1. Ti3Ir2Sn3 (P-62m, no. 189), Ti-site Hf (HfTi), 1 in every 9 substituted: DFT (r2SCAN) DOS within ~0.4 eV of E_F 0.673 states/eV per atom
2. Cu10Sn3 (P63/m, no. 176), Sn-site Ge (GeSn), 1 in every 6 substituted: hybrid DFT (HSE06) DOS within ~0.4 eV of E_F 0.177 states/eV per atom
3. Sn3Ge2S2Se8 (P-3m1, no. 164), S-site Bi (BiS), 1 in every 6 substituted: r2SCAN+D3(BJ) DOS within ~0.4 eV of E_F 0.366 states/eV per atom
4. Mg3Zr (P4/mmm, no. 123), neutral Mg self-interstitial (Mg_i), supercell of 32 atoms: r2SCAN-L DOS within ~0.4 eV of E_F 0.576 states/eV per atom
5. Pd7InSb2As2 (C2/m), Ga substituting for As, 1 in 8: optB88-vdW DOS within ~0.4 eV of E_F 0.387 states/eV per atom
6. RuO2 (P42/mnm, no. 136), Ru-site Zr (ZrRu), dopant: Zr, 25%: DFT (LDA) DOS within ~0.4 eV of E_F 0.658 states/eV per atom
7. Ba3ZrRu2O9 (P63/mmc, no. 194), Ru-site Bi (BiRu), 1 in every 4 substituted: HISS DOS within ~0.4 eV of E_F 0.164 states/eV per atom
8. HfWTi2O8 (C2), neutral Hf interstitial, 36-atom cell: BEEF-vdW DOS within ~0.4 eV of E_F 0.394 states/eV per atom, spin polarization ratio near the Fermi energy 32.56 %, net spin magnetization integrated over the cell 2.497 Bohr magnetons, maximum site-projected spin moment 0.656 Bohr magnetons
9. Zr3NbCu2 (P4/mmm, no. 123), Nb-site Sc (ScNb), 1 in every 4 substituted: optB88-vdW DOS within ~0.4 eV of E_F 1.097 states/eV per atom
10. Ta3CrC4 (P4/mmm, no. 123), Cr-site Fe (FeCr), 1 in every 4 substituted: HSE03 DOS within ~0.4 eV of E_F 0.259 states/eV per atom, spin polarization ratio near the Fermi energy 17.28 %, net spin magnetization integrated over the cell 10.73 Bohr magnetons, maximum site-projected spin moment 2.966 Bohr magnetons
11. AlB2-type TaB2 (P6/mmm, no. 191): TPSS DOS within ~0.4 eV of E_F 0.317 states/eV per atom
12. Sr5As3 (P63/mcm, no. 193): HISS DOS within ~0.4 eV of E_F 0.206 states/eV per atom
13. HfNb4MoN6 (R3), C substituting for N (site 1 of 2), 16.7% C: DFT (LDA) DOS within ~0.4 eV of E_F 0.299 states/eV per atom
14. B11 TiAu, Au-site Zr (ZrAu), dopant: Zr, 12.5%: N12 DOS within ~0.4 eV of E_F 0.907 states/eV per atom
15. K2N2F (P-1, no. 2), N-site C (CN), 1 in every 14 substituted: DFT (r2SCAN) DOS within ~0.4 eV of E_F 0.352 states/eV per atom
16. Ni (R-3m, no. 166), neutral Ni self-interstitial (Ni_i), supercell of 27 atoms: hybrid DFT (HSE06) (remark: doubtful: the run may have ended in a false, metastable or unconverged electronic or spin state) DOS within ~0.4 eV of E_F 0.276 states/eV per atom, spin polarization ratio near the Fermi energy -36.53 %, net spin magnetization integrated over the cell 24.35 Bohr magnetons, maximum site-projected spin moment 1.096 Bohr magnetons
17. TaSi2 (P3212), Pd substituting for Si, 1 in 18: DFT (r2SCAN) DOS within ~0.4 eV of E_F 0.286 states/eV per atom
18. Ca3AuIn3Ge2 (P31m, no. 157), neutral antisite Au on the Ge sublattice (AuGe), supercell of 27 atoms: MS1 DOS within ~0.4 eV of E_F 0.273 states/eV per atom
19. Ag2ZnAsS4 (I-4, no. 82): HSE12s DOS within ~0.4 eV of E_F 0.296 states/eV per atom
20. Ca2Zn4InGa3 (C222, no. 21), Zn-site Li (LiZn) (site 1 of 3), 1 in every 12 substituted: HISS DOS within ~0.4 eV of E_F 0.302 states/eV per atom
21. CrPt6In (P4/mmm, no. 123), Cr-site Nb (NbCr), 1 in every 4 substituted: r2SCAN+rVV10 DOS within ~0.4 eV of E_F 0.756 states/eV per atom, spin polarization ratio near the Fermi energy 31.28 %, net spin magnetization integrated over the cell 9.534 Bohr magnetons, maximum site-projected spin moment 3.191 Bohr magnetons
22. Pd5AuIn6 (P2/m, no. 10): r2SCAN-L DOS within ~0.4 eV of E_F 0.330 states/eV per atom
23. Ta3MoW2Al2 (I4mm, no. 107): optB88-vdW DOS within ~0.4 eV of E_F 0.765 states/eV per atom, energy of mixing ΔE_mix (reference states: Ta2WAl and Mo2WAl, both in space group P4/mmm) 17.66 meV atom⁻¹
24. Zr3Zn4Se (I4/mcm, no. 140): HISS DOS within ~0.4 eV of E_F 0.396 states/eV per atom
25. SrMg2Zn2Ge2 (R-3m, no. 166), Zn-site Au (AuZn), 1 in every 8 substituted: DFT (r2SCAN) (remark: doubtful) DOS within ~0.4 eV of E_F 0.202 states/eV per atom
26. Co3PdNi3 (R3, no. 146), Pd-site Ag (AgPd), 1 in every 4 substituted: DFT-PBEsol DOS within ~0.4 eV of E_F 1.137 states/eV per atom, spin polarization ratio near the Fermi energy -63.62 %, net spin magnetization integrated over the cell 28.61 Bohr magnetons, maximum site-projected spin moment 1.753 Bohr magnetons
27. Zr3W2 (Fmmm, no. 69): DFT (r2SCAN) DOS within ~0.4 eV of E_F 1.319 states/eV per atom
28. AuInSn (Cm): hybrid DFT (HSE06) DOS within ~0.4 eV of E_F 0.325 states/eV per atom
29. Heusler TiCo2Al (Fm-3m, no. 225): DFT (r2SCAN) DOS within ~0.4 eV of E_F 0.351 states/eV per atom, maximum site-projected spin moment 0.817 Bohr magnetons [experiment: ordered moment 0.35 μB (for Co)]
30. Ni2H (P-3m1, no. 164), neutral H-site vacancy (VH), supercell of 27 atoms: DFT (LDA) DOS within ~0.4 eV of E_F 1.463 states/eV per atom, spin polarization ratio near the Fermi energy -22.52 %, net spin magnetization integrated over the cell 3.8 Bohr magnetons, maximum site-projected spin moment 0.280 Bohr magnetons
31. Zr2NbPt9 (P4/mmm, no. 123), Pt-site Cu (CuPt) (site 2 of 4), 1 in every 18 substituted: optPBE-vdW (remark: doubtful: the average over energy may be far from the value at the Fermi level itself, and can even change the other way) DOS within ~0.4 eV of E_F 0.840 states/eV per atom
32. Ti2VTa2C5 (Cm, no. 8): DFT (r2SCAN) DOS within ~0.4 eV of E_F 0.323 states/eV per atom